formula; space group; system; theory; remark; result; observed
tetragonal Pt-Au-Sn compound Pt₉AuSn₂; P4/mmm, no. 123; -; r2SCAN; -; cell volume per atom 16.1 Å^3/atom; -
C7H8N4Te; P21; -3% biaxial strain in the (010) plane; LAK; doubtful; hole effective mass (harmonic mean over directions) 4.530 mₑ; -
monoclinic W-Ru-Ni compound W₂Ru₃Ni; Cm, no. 8; -; optPBE-vdW; -; density of states N(E) averaged over approximately EF ± 0.2 eV 1.117 states/eV per atom; -
Sr2Ag2PSb; P-6m2; at 1.5 GPa; HSE12; -; calculated lowest direct band-gap energy E_dir 0.556 eV; -
orthorhombic CBrN; Pmmn, no. 59; -; r2SCAN+D3(BJ); -; cell volume per atom 21.8 Å^3/atom; -
cubic Mg-Mn-Rh compound MgMnRh₂; Fm3̄m, no. 225; at the lattice parameters of MgTaRh₂; r2SCAN; -; calculated bandgap 0.00 eV; -
orthorhombic LiAgAl₂Sn₂Se₈; Imm2, no. 44; -; PET-OMAD-S (machine-learned potential); -; ΔHf -0.61 eV atom⁻¹; -
cubic strontium zirconium titanium oxide Sr₂ZrTiO₆; Fm3̄m, no. 225; -; r2SCAN; -; cell volume per atom 13.0 Å^3/atom; -
hexagonal SnCN₂; P6₃/mmc, no. 194; -; PBEsol; -; cell volume per atom 16.1 Å^3/atom; -
Sb2Te3; R-3m; on the lattice of Pt2Te3; r2SCAN+D3(BJ); -; "⟨dNN⟩ 2.839 angstrom; ⟨d⟩ from the Sb site to its 6 NNs 2.839 angstrom"; -
tetragonal LuScH₄F₂; I4/mmm, no. 139; -; HSE06; -; cell volume per atom 16.7 Å^3/atom; -
tetragonal Ag-Mg-Tl compound Ag₄Mg₅Tl; P4/mmm, no. 123; -; PBEsol; -; cell volume per atom 18.9 Å^3/atom; -
orthorhombic TaW₃Mo₄Ru₄Pt₄; Immm, no. 71; biaxially strained by -1.5% in the (001) plane; PET-OMat-S (machine-learned potential); -; "E_strain 10.25 meV/atom; mean in-plane stress σ∥ (positive = tensile) -7.356 GPa"; -
monoclinic lead magnesium sulfide Pb₃Mg₂S₅; C2/m, no. 12; at the lattice parameters of Pb₃Cd₂S₅; HSE06; -; calculated lowest direct band-gap energy E_dir 2.002 eV; -
rhombohedral lanthanum uranium oxide La₆UO₁₂; R3̄, no. 148; -; LDA+SOC; -; cell volume per atom 15.8 Å^3/atom; volume 16.62 Å³/atom (diffraction)
tetragonal Pt-Ni-Cu-Co compound PtNi₂CuCo₄; P4mm, no. 99; -; PBEsol; -; "single-crystal elastic constant C33 278.9 GPa; single-crystal elastic constant C44 151.7 GPa; maximum local spin moment 1.733 Bohr magnetons; polycrystalline P-wave velocity 5.742 km/s; speed of sound (shear waves, polycrystal) 3.108 km/s; elastic-constant Debye temperature TD 460.6 K"; -